Calculated properties

Ba2BiFeS5 (Pnma)
functional: revPBE
cell volume per atom: 28.6 Å^3/atom
measured: volume 26.52 Å³/atom (293 K, diffraction)

fluorite cerium dioxide
functional: PBEsol, Reuss's bound at 300 K, on the crystal relaxed again in that
B_0: 183 GPa
measured: bulk modulus 220 GPa (fluorite)

γ-silver(I) tungstate
functional: rVV10
cell volume per atom: 15.0 Å^3/atom

alpha-cesium antimony chloride (P321)
functional: r²SCANh
cell volume per atom: 33.8 Å^3/atom
measured: volume 33.68 Å³/atom (diffraction)

AuBe5-type ZrNi5 (F-43m)
functional: BEEF-vdW
cell volume per atom: 12.8 Å^3/atom

Heusler Pd2TiIn
functional: MS2
a: 6.374 Å
measured: a = 6.365 Å

rock-salt LiBr (Fm-3m), on the r2SCAN structure
functional: QSGW
computed electronic band gap: 8.65 eV
measured: band gap 7.6 eV (rock salt, mostly low-temperature values)

inverse spinel copper(II) ferrite (Imma)
functional: HSEsol
high-frequency dielectric constant ε_∞: 5.60

rhombohedral LAO (R-3c)
functional: r²SCAN+D4
B_0: 204 GPa
measured: bulk modulus 177 GPa (rhombohedral perovskite, XRD)

stibnite antimony sulfide
functional: PET-OMATPES (a learned potential that was trained on r²SCAN), at its own relaxed structure and not DFT's
enthalpy of formation: -0.30 eV/atom
measured: formation enthalpy -0.312 eV/atom (298 K)

A15 vanadium-gallium
functional: SCAN
P-wave velocity: 5.87 km s⁻¹
shear sound velocity: 3.16 km s⁻¹
Debye temperature (Θ_D): 438 K
measured: Debye temperature 310 K (calorimetric, 0 K value, argon-quenched from 1250 °C)

YAG (Y3Al5O12) (Ia-3d)
functional: r2SCAN
static dielectric constant ε_0: 11.0
measured: static permittivity 10.8 (garnet, ceramic)

CsCl-type YAg
functional: revPBE
cell volume per atom: 24.8 Å^3/atom
measured: volume 23.70 Å³/atom (diffraction)

C14 HfMn2
functional: PBE+D3
a: 4.858 Å
unit-cell parameter c: 8.078 Å
measured: a = 4.995, c = 8.213 Å (diffraction)

Na2CdGe2Se6 (Cc)
functional: B3LYP
remark: it relaxed far from the starting structure
computed electronic band gap: 2.57 eV

barium sulfate (Pnma)
functional: HSE06+D3
static dielectric constant ε_0: 11.0
measured: static permittivity 7.3 (barite, powder, commercial mineral filler)

D022 TaPd3
functional: BEEF-vdW
cell volume per atom: 15.8 Å^3/atom
measured: volume 15.01 Å³/atom (diffraction)

cubic indium(III) oxide
functional: PBEsol
a: 10.159 Å
measured: a = 10.11 Å (cubic)

CsBiGeS4 (P21/c)
functional: revPBE
a: 6.911 Å
unit cell dimension b: 7.415 Å
unit-cell parameter c: 20.083 Å
angle between the a and c axes: 111.78 °

NaCl-type strontia
functional: r2SCAN
a: 5.159 Å
measured: a = 5.16 Å (rocksalt, 298 K)

wurtzite beryllia (P6_3mc)
functional: r²SCAN+D4
remark: the highest polar mode's
ω_TO(Γ): 744 cm^-1
measured: zone-centre TO phonon 678 cm⁻¹ (wurtzite, A1, Raman spectroscopy)

K3GdF6 (P21/c)
functional: BEEF-vdW
enthalpy of formation: -3.46 eV/atom

Ba3Ho2P4S16 (Pbcn)
functional: r²SCAN+D4
enthalpy of formation: -1.40 eV/atom

cubic cesium lead trichloride, r2SCAN+rVV10 optimized structure
functional: G0W0 and the Wannier-Mott model, for the lowest exciton, which may be dark or indirect
remark: with the binding by the Wannier–Mott model
computed E_g,opt: 3.67 eV